First-principles data

At the GGA-PBE level, GeCu<sub>2</sub>O<sub>4</sub> in I-42m shows a volume of 12.2 A^3/atom.
At the GGA-PBEsol level, Cd2ZnTe3 in Imm2 (-2% biaxial strain in the (010) plane) shows a harmonic average of the effective mass of holes over crystal directions of 0.163 m0, a strain energy of 6.307 meV/atom and a mean biaxial stress (tension positive) of -1.487 GPa.
At the GGA-PBE level, Cs2PdI6 in Fm-3m (+2% uniaxial strain along [110]) shows a strain energy of 0.482 meV/atom and a tension-positive uniaxial stress of 0.166 GPa.
As measured, unstrained FePt (P4/mmm) has a volume of 13.70 Å³/atom (diffraction). According to MEAM (force field), L10 FePt in P4/mmm (-0.8% biaxial strain in the (001) plane) has a volume of 13.3 A^3/atom.
According to GGA-PBEsol, MoNi<sub>2</sub>Al in Fm-3m has a ρ of 8.004 g/cm3, an average nearest-neighbor distance ⟨d<sub>NN</sub>⟩ of 2.530 angstrom, an a of 5.842 angstrom and a mean Mo-site bond distance (CN = 8) of 2.530 angstrom.
At the GGA-PBEsol level, a 2D sheet of BiSbS<sub>3</sub> (remark: doubtful) shows a CBM depth below vacuum of 5.33 eV.
According to GGA-PBEsol, Pb9Si7 in Cm has a formation energy from the elements of 0.44 eV atom⁻¹.
When C (diamond, Fd-3m) is measured, the Poisson's ratio is 0.07 (298 K). At the GFN1-xTB (tight binding) level, rhombohedral graphite (C) in R-3m (started as C2/m) shows a C44 of 1.07 GPa, a relative energy E<sub>rel</sub> vs. the R-3m (form 1) polymorph of 0.000 meV/atom and a Hill-averaged Poisson ratio of 0.246.
According to PET-OMat-S (machine-learned potential), Ni2AsBr in P-4m2 has a formation energy from the elements of 0.00 eV atom⁻¹.
According to GGA-PBEsol, Ta<sub>6</sub>AlGeC<sub>4</sub> in P-6m2 has a volume of 13.0 A^3/atom.
At the PBEsol+D3(BJ) level, GaAl<sub>2</sub>Sb<sub>2</sub>As in P3m1 (+3% biaxial strain in the (10-10) plane) (remark: doubtful: the gap is so narrow that the bands may be crossed or inverted) shows a computed direct band gap of 0.090 eV.
At the GGA-PBEsol level, RuIn3 in P42/mnm (+3% uniaxial strain along [001]) shows a volume of 22.3 A^3/atom.
According to LDA, Ga<sub>2</sub>Al<sub>3</sub>BN<sub>6</sub> in P3m1 has a volume of 9.8 A^3/atom.
At the LDA level, Zr2TiTaSi4 in Pmm2 shows a formation energy from the elements of -0.56 eV atom⁻¹.
At the RPBE level, Ta<sub>3</sub>VN<sub>4</sub>O<sub>4</sub> in Cm (-1.5% uniaxial strain along [010]) shows a strain energy of 2.344 meV/atom and a tension-positive uniaxial stress of -3.683 GPa.
At the HSE06@PBE level, a 2D sheet of HfS<sub>2</sub> shows a computed direct band gap of 3.187 eV.